DFT-r2SCAN gives PbSr3O4 (space group #38) (+4.5% biaxial strain in the (100) plane) a volume of 18.6 Å³/atom. DFT-HSE06 predicts that CdO (space group #87) (+1.2% uniaxial strain along [100]) has a volume of 19.4 Å³/atom. In the lab, unstrained CdO (Fm-3m) shows a volume of 12.94 Å³/atom (diffraction). DFT (LDA) gives Al2SiTe (space group #122) a volume of 25.6 Å³/atom. r2SCAN+SOC gives CuRu4Ta3 (space group #47) a volume of 15.0 Å³/atom. DFT-HSE06 gives GaNiIr2 (space group #123) a volume of 12.9 Å³/atom. DFT-HSE06 gives AlZnNi3Sr (space group #10) a volume of 15.9 Å³/atom. DFT-HSE06 predicts that Bi2Ba3 (space group #164) has a volume of 46.8 Å³/atom. DFT-r2SCAN predicts that ScGa2N3 (space group Immm) has a volume of 10.2 Å³/atom. LAK predicts that Heusler InNi2Sc has a volume of 15.9 Å³/atom. MACE-MPA-0+D3(BJ) (machine-learned potential) predicts that Ca3MgO4 (space group Cmmm) (+1.6% uniaxial strain along [001]) has a volume of 12.8 Å³/atom. DFT-PBEsol predicts that OsThH6 (space group #166) (at 2 GPa) has a volume of 8.2 Å³/atom. r2SCAN+rVV10 predicts that LuLaO3 (space group #194) has a volume of 16.0 Å³/atom.